How well do first-principles methods describe ZnC4H2O4·2H2O (P21/c)?

Volume
- lab: 9.06 Å³/atom (298 K, diffraction)
- calculated, r2SCAN+rVV10: 8.69 Å³/atom